1. calcium manganese selenide CaMnSe₂ in I4₁/amd: BLYP calculated smallest valence-to-conduction band gap at the same k-point 1.098 eV
2. BiSbS₃, 2D sheet: HSE06@PBE (remark: doubtful) calculated smallest valence-to-conduction band gap at the same k-point 1.771 eV
3. InGaSeTe in P3m1: PBE+D3(BJ) calculated smallest valence-to-conduction band gap at the same k-point 0.297 eV
4. MgZn3S3Se in Pm: GLLB-SC calculated smallest valence-to-conduction band gap at the same k-point 3.347 eV
5. Pb2ZrTiO6 in I4mm: DFT (PBE) calculated smallest valence-to-conduction band gap at the same k-point 2.622 eV
6. NaCl-type calcium telluride: PBE+SOC calculated smallest valence-to-conduction band gap at the same k-point 2.627 eV
7. GeBi₄Te₇ in P3̄m1: WC calculated smallest valence-to-conduction band gap at the same k-point 0.388 eV [experiment: band gap 0.21 eV (electrical resistivity)]
8. scandium bismuth gallium oxide ScBi₂GaO₆ in R3, lattice fixed to that of ScBi₂AlO₆: RPBE calculated smallest valence-to-conduction band gap at the same k-point 3.174 eV
9. Ge₂SSe in Pmn2₁, +2.4% shear deformation between [100] and [001]: HSE06@PBE calculated smallest valence-to-conduction band gap at the same k-point 1.701 eV [experiment: unstrained Ge2SSe (alloy, Pnma): smallest direct gap 1.38 eV (polarised absorption and photoreflectance)]
10. CdI2-type MgBr2 in P-3m1, +1% biaxial strain in the (0001) plane, other dimensions held: GW (G0W0 from PBE) calculated smallest valence-to-conduction band gap at the same k-point 6.327 eV [experiment: unstrained MgBr2 (P-3m1): band gap 8.2 eV]
11. germanium selenide, 2D sheet, isotropic in-plane strain of +1.6%: DFT (LDA) calculated smallest valence-to-conduction band gap at the same k-point 0.956 eV
12. Mg4SnSiO8 in F-43m: HSEsol calculated smallest valence-to-conduction band gap at the same k-point 4.882 eV